{"compound": "orthorhombic MoPt2", "space_group": "#71", "system": "pressure: 4 GPa", "method": "r2SCAN meta-GGA", "average volume per atom [Å³/atom]": 14.9, "measured": "MoPt2 (Immm) at ambient pressure: volume 15.06 Å³/atom (diffraction)"}